DFT results

When TaRuIrCu (Pmmm) is calculated with BLYP, the DOS within ~0.2 eV of EF is 0.916 states/eV per atom and the mean Fermi velocity ⟨vF⟩ is 2.821 10⁵ m/s. We ran LDA on the barium strontium indium oxide BaSr2In4O9 (R32, #155) (remark: doubtful: it includes the strain energy of another functional's geometry) and found that its enthalpy of formation is -2.30 eV/atom. We ran HSE06 on La2IrRh (Fm-3m) (remark: doubtful) and found that its mean Fermi velocity ⟨vF⟩ is 5.261 10⁵ m/s. We ran PET-OMAD-S (machine-learned potential) on Be3MgSe3Te (Pmm2, #25) and found that its enthalpy of formation is -0.75 eV/atom. We ran PET-OMat-S (machine-learned potential) on the gallium aluminum nitride GaAl7N8 (Cmmm, #65) (-2% equibiaxial strain in (001)) and found that its elastic strain energy is 13.28 meV/atom and its mean in-plane normal stress in the tension-positive convention is -12.59 GPa. We ran PBEsol on Nb (Fddd, #70) and found that its largest Nb–ligand distance in the first coordination shell is 2.998 Å. We ran MGGAC on AlBAsSb (Pmm2) (+1% biaxial strain in the (001) plane, other dimensions held) (remark: doubtful: the gap is so narrow that the bands may be crossed or inverted) and found that its calculated bandgap energy is 0.12 eV. We ran r2SCAN on intermetallic BaCu2Bi2 (P4/nmm, #129) (remark: without LO-TO splitting) and found that its highest Γ-point phonon frequency is 149 cm⁻¹. When CdZn3Se3Te (P3m1) is calculated with Stillinger-Weber (force field), the arithmetic mean of the Voigt and Reuss shear moduli is 28.40 GPa, the E_VRH is 74.67 GPa, the C11 is 121.2 GPa, the C12 is 55.38 GPa, the C13 is 40.94 GPa and the C33 is 95.02 GPa. We ran WC on Ca2NiRh (Immm) and found that its calculated bandgap energy is 0.00 eV. We ran PBEsol on the strontium iridium boride SrIr2B2 (Fddd, #70) and found that its mean atomic volume is 15.1 Å³/atom. In experiments on it, the volume is 15.19 Å³/atom (diffraction). When L12 Pt3V (under uniaxial strain of -2% in the [111] direction) is calculated with HSE06 (remark: without LO-TO splitting), the highest Γ-point phonon frequency is 220 cm⁻¹. When ZnSr2BaSi2O8 (P-3m1, #164) (-2.25% equibiaxial strain in (11-20)) is calculated with r2SCAN, the mean atomic volume is 12.8 Å³/atom. We ran LDA on the vanadium tin selenide VSn3Se8 (P2/m, #10) and found that its total magnetic moment per atom is 0.06 μB per atom. We ran PET-OMAD-S (machine-learned potential) on Al5GaN3As3 (P3m1, #156) and found that its arithmetic mean of the Voigt and Reuss shear moduli is 31.40 GPa, its E_VRH is 85.15 GPa, its C11 is 129.0 GPa, its C12 is 80.85 GPa, its C13 is 68.83 GPa and its C33 is 202.0 GPa. When intermetallic HfTiIr2 (Imma, #74) is calculated with optB88-vdW, the enthalpy of formation is -0.93 eV/atom. When the gallium aluminum nitride GaAlN2 (P3m1, #156) (-1.2% equibiaxial strain in (10-10)) is calculated with SevenNet-l3i5+D3(BJ) (machine-learned potential), the mean atomic volume is 10.8 Å³/atom. We ran HSE06 on Sn2S2SeTe (P3m1) (remark: doubtful: it includes the strain energy of another functional's geometry) and found that its enthalpy of formation is -0.28 eV/atom. When Sc4N2SbTe (P-6m2, #187) is calculated with vdW-DF2, the mean atomic volume is 18.4 Å³/atom. We ran HSE06 on intermetallic IrPt3Sn8 (Pm-3m, #221) and found that its max. Γ phonon freq. (computed cell) is 191.3 cm⁻¹. We ran vdW-DF-C09 on the manganese iron zinc nitride MnFe2ZnN (P4/mmm, #123) and found that its DOS within ~0.2 eV of EF is 1.191 states/eV per atom, its DOS spin polarization near EF is -24.82 % and its highest spin magnetic moment among all atomic sites is 2.679 μB. We ran PBEsol on intermetallic Ti3Nb2Zn (Cmmm, #65) and found that its lowest optical phonon frequency at Γ (imaginary shown as negative) is 106.2 cm⁻¹. We ran LDA on the cadmium mercury sulfide Cd4HgS5 (I-4m2, #119) and found that its electron effective mass m* is 0.09 m₀. We ran PET-MAD-S 1.6 (machine-learned potential) on intermetallic LiMg3Sc4Pt4 (P-1, #2) and found that its incompressibility is 92 GPa. When B19 WIr (Pmma) (+1.6% biaxial strain in the (001) plane, other dimensions held) is calculated with PBEsol, the DOS within ~0.2 eV of EF is 0.617 states/eV per atom, the mean Fermi velocity ⟨vF⟩ is 5.765 10⁵ m/s, the elastic strain energy is 19.82 meV/atom and the mean in-plane normal stress in the tension-positive convention is 13.12 GPa. When the calcium lead bromide Ca2PbBr6 (C2/m, #12) (+1.2% equibiaxial strain in (001)) is calculated with HSE06+D3(BJ), the lowest optical phonon frequency at Γ (imaginary shown as negative) is 11.80 cm⁻¹. We ran PBEsol on intermetallic ScAg2Ga (P4/mmm, #123) and found that its incompressibility is 91 GPa. When KMgZnBO3Br2 (R3) is calculated with PBEsol, the lowest optical phonon frequency at Γ (imaginary shown as negative) is 35.41 cm⁻¹. When the indium gallium aluminum arsenide InGa2Al2As5 (Imm2, #44) is calculated with PET-MAD-S 1.6 (machine-learned potential) (remark: without LO-TO splitting), the highest Γ-point phonon frequency is 382 cm⁻¹. We ran r2SCAN+rVV10 on intermetallic TiPd4 (I4/m, #87) (keeping the CrPd4 lattice) and found that its DOS within ~0.2 eV of EF is 0.964 states/eV per atom. We ran LDA on intermetallic Co2FeSn (P4/mmm, #123) and found that its DOS within ~0.2 eV of EF is 1.093 states/eV per atom, its mean Fermi velocity ⟨vF⟩ is 2.156 10⁵ m/s, its DOS spin polarization near EF is -60.03 % and its highest spin magnetic moment among all atomic sites is 2.694 μB. We ran optB88-vdW on Pb2HfZrO6 (R3) and found that its enthalpy of formation is -2.78 eV/atom.